DFT results

Compound  Symmetry  System  Theory  Remark  Volume [Å³/atom]  experiment
rock-salt ZrN  Fm-3m, #225  +3% uniaxial strain along [001]  PW91  -  12.4  unstrained ZrN (Fm-3m): volume 11.99 Å³/atom (diffraction)
NiCoSi2  Pmn2_1, #31  -  GGA-PBEsol  -  11.6  -
Al3Pt5  Pbam, #55  -  GGA-PBEsol  -  14.4  -
L10 FePt  -  -  MEAM (force field)  -  13.1  volume 13.70 Å³/atom (diffraction)
2H delafossite InCuO2  -  -  AM05  -  13.6  InCuO2 (R-3m): volume 13.60 Å³/atom (diffraction)
SrKI3  Pm-3m, #221  at 1.5 GPa  GGA-PBE  -  48.8  -
InCuSiO4  I2_12_12_1, #24  at 3 GPa  MACE-MPA-0 (machine-learned potential)  doubtful: it relaxed to a cell whose proportions differ from the given one's by over 8%  12.5  -
LaSbSc2O6  R32, #155  -  r²SCAN  -  13.1  -
Hf2PbBaO6  Pmm2, #25  -  SCAN  -  14.2  -
InPS4  I-4, #82  +0.75% biaxial strain in the (100) plane  MACE-MPA-0 (machine-learned potential)  -  25.8  unstrained InPS4 (I-4): volume 23.87 Å³/atom (diffraction)
Al2ScInN4  P3m1, #156  -  GGA-PBE  -  12.9  -
WNbS4  Cm, #8  -3% uniaxial strain along [010]  rev-vdW-DF2  -  18.0  -
LiKH2Te2  Pm, #6  -  GGA-PBE  -  28.8  -
Pd3NiGe2Si2  Pm  -  GGA-PBE  -  15.3  -
SnSiO4  C2  -  vdW-DF  -  17.2  -
BiInSc2O6  Cm, #8  -  SevenNet-0 (machine-learned potential)  -  13.1  -
Zr2Pb2Se3Te3  Amm2, #38  -  PET-OMat-S (machine-learned potential)  -  35.9  -
B1 HfC  -  +2% uniaxial strain along [001]  PET-MAD-S 1.6 (machine-learned potential)  -  12.7  -
ZrWO5  Pm  -4.5% biaxial strain in the (100) plane  PET-MAD-S 1.6 (machine-learned potential)  -  12.8  -
NbSi3C2Ge2  Amm2  at 2.5 GPa  GFN1-xTB (tight binding)  doubtful: it relaxed to a cell whose proportions differ from the given one's by over 8%  16.0  -
CdMg2Ge3O6  Cm, #8  -  GGA-PBEsol  -  14.0  -
Y2GeSiO7  Cm  -  r²SCAN  -  13.6  -
NbTi3Hf2N6  C2/m, #12  +1% biaxial strain in the (001) plane  GGA-PBEsol  -  10.4  -
Cd2SSe  P-6m2  -1.2% biaxial strain in the (0001) plane  r²SCAN  -  21.7  -